We ran evGW0 from r2SCAN on β-zinc diphosphide and found that its E_g^dir (evGW₀) is 1.66 eV. Experiment gives it a band gap of 1.6 eV (beta, monoclinic, exciton optical spectroscopy).